First-principles data

tetragonal PtS was studied in MACE-MPA-0 (a learned potential that was trained on PBE), at its own relaxed structure and not DFT's, where its volume equals 19 Å³ per atom. Experiment gives it a volume of 18.36 Å³/atom (diffraction).
orthorhombic GeS2 was studied in r²SCAN0, where its volume equals 28 Å³ per atom. As measured, GeS2 (Fdd2) has a volume of 24.82 Å³/atom (diffraction).
GdAg2 (space group I4/mmm) was studied in PBE0, where its volume equals 22 Å³ per atom. In experiments on it, the volume is 21.84 Å³/atom (diffraction).
α-Mg was studied in r²SCAN, at 300 K with vibrations, where its volume equals 23 Å³ per atom. Experiment gives it a volume of 23.24 Å³/atom (diffraction).
orthorhombic TbMnO3 was studied in vdW-DF3-opt2, where its volume equals 11 Å³ per atom. When it is measured, the volume is 11.49 Å³/atom (diffraction).
ScPd (space group Pm-3m) was studied in hybrid DFT (HSE06), where its volume equals 18 Å³ per atom. Experimentally, ScPd (Pm-3m) has a volume of 17.69 Å³/atom (diffraction).
body-centered orthorhombic BeH2 was studied in PBE0, where its volume equals 8 Å³ per atom. When BeH2 (Ibam) is measured, the volume is 8.09 Å³/atom (diffraction).
Lu5Sn3 (space group P63/mcm) was studied in HSEsol, where its volume equals 26 Å³ per atom.
tolbachite (CuCl2) was studied in LAK, where its volume equals 23 Å³ per atom. Experiment gives CuCl2 (C2/m) a volume of 21.92 Å³/atom (diffraction).
Within PBE+U, polydymite (Ni3S4) is found to have a volume of 17 Å³ per atom. Measurements on it find a volume of 16.05 Å³/atom (diffraction).
Within PET-OMat (a learned potential that was trained on PBE), at its own relaxed structure and not DFT's, Na2B8O13 (space group P21/c) is found to have a volume of 11 Å³ per atom. When Na2B8O13 (P21/c) is measured, the volume is 10.60 Å³/atom (diffraction).
B27-TiB was studied in DFT (LDA), where its volume equals 10 Å³ per atom. In experiments on it, the volume is 10.67 Å³/atom (diffraction).